Within r²SCAN, HfFe2Si2 [I4/mmm] is found to have a mean atomic volume of 14.0 Å3/atom.
Within r²SCAN, Tl2Hf7N6 [R-3m] is found to have a mean atomic volume of 14.2 Å3/atom.
TlGa2AlAs4 [I-4] was studied in HSE06, where its mean atomic volume equals 24.5 Å3/atom.
Within r2SCAN+U, Ni5O8 [P4332] is found to have a mean atomic volume of 9.7 Å3/atom.
YAu3 [Pmmn] was studied in r²SCAN, where its mean atomic volume equals 19.8 Å3/atom.
Within r²SCAN, CoNi2Si3 [Cmmm] is found to have a mean atomic volume of 12.4 Å3/atom.
Within r2SCANh, Ge7Si8TeS32 [P2] is found to have a mean atomic volume of 23.6 Å3/atom.
Ra2GeO4 [C2/m] was studied in r²SCAN, where its mean atomic volume equals 18.4 Å3/atom.
Co4AgSb12 [Im-3] was studied in r²SCAN, where its mean atomic volume equals 22.1 Å3/atom.
Within r²SCAN, Ti4B2O11 [P2/c] is found to have a mean atomic volume of 10.1 Å3/atom.
CuZn14Ga4Al5V8N32 [P1] was studied in r²SCAN, where its mean atomic volume equals 11.3 Å3/atom.
NiCu2 [Immm] was studied in r²SCAN, where its mean atomic volume equals 11.0 Å3/atom.
Mg12BeS13 [R3] was studied in r2SCANh, where its mean atomic volume equals 21.9 Å3/atom.
Within r²SCAN, CsLuAu2Sb2 [P63/mmc] is found to have a mean atomic volume of 30.2 Å3/atom.
ScTa2O6 [P321] was studied in r²SCAN, where its mean atomic volume equals 11.5 Å3/atom.
Within r2SCAN+rVV10, Na2Sr3NdCuZn4Si5 [P63mc] is found to have a mean atomic volume of 22.1 Å3/atom.
Within r2SCAN+rVV10, Rb3VSe4 [Pnma] is found to have a mean atomic volume of 33.0 Å3/atom.
Cu2HgAl2Te5 [C222] was studied in r2SCAN+rVV10, where its mean atomic volume equals 28.4 Å3/atom.
TlPb15Te16 [Im-3m] was studied in r²SCAN, where its mean atomic volume equals 34.8 Å3/atom.
Na2Si2O5 [Pbcm] was studied in r²SCAN, where its mean atomic volume equals 14.1 Å3/atom. As measured, Na2Si2O5 (P21/c) has a volume of 13.64 Å³/atom (diffraction).
ordered AgAu2Ga1.5Al1.5O6 [C2/m] was studied in HSE06, where its mean atomic volume equals 11.6 Å3/atom.
Ti5CuSb3 [P63/mcm] was studied in PBEsol, where its mean atomic volume equals 17.0 Å3/atom.
Co4GeP3 [P21/m] was studied in r²SCAN, where its mean atomic volume equals 11.6 Å3/atom.
CaMoO3 [Pnma] (no spin) was studied in r²SCAN, where its mean atomic volume equals 11.7 Å3/atom. When CaMoO3 (Pnma) is measured, the volume is 11.84 Å³/atom (diffraction).